Simulation summary

r2SCAN+U run on Zn2CoF6 (R3) finished: electron mass (in the ab plane) = 0.50 m_e, electron mass (along c) = 0.52 m_e
r2SCAN meta-GGA run on Sc2Pd9Ag (P4/mmm) finished: states at the Fermi level = 0.85 per eV per atom
r2SCAN meta-GGA run on Yb4Ni13C4 (Cmmm) (remark: One compound that might be among its lowest competing phases, Yb11Ni60C6 (from the Materials Project, space group Im-3m, with 77 atoms in its primitive cell), went uncalculated, so the energy above the hull may be too low) finished: energy above hull = 8 meV/atom
r2SCAN meta-GGA run on CaLaAgIn (F-43m) finished: interband ε2 (0.5 eV) = 33, interband ε2 (0.75 eV) = 28, interband ε2 (1 eV) = 23, interband ε2 (1.25 eV) = 17, interband ε2 (1.5 eV) = 15, interband ε2 (2 eV) = 20